chalcopyrite CuBS2, uniaxial [110] strain of -0.5% | HISS | theoretical smallest direct gap 3.256 eV; vs measured: unstrained CuBS2 (I-42d): band gap = 3.61 eV (powder, UV-Vis diffuse reflectance)
MgAs2 (I4122, no. 98), external pressure of 1 GPa | HSE06 hybrid DFT | theoretical smallest direct gap 1.528 eV
InBiCl6 (P312, no. 149) | HISS+SOC | theoretical smallest direct gap 3.944 eV
B4N2PAs (Pmm2, no. 25) | HSE06 hybrid DFT | theoretical smallest direct gap 0.831 eV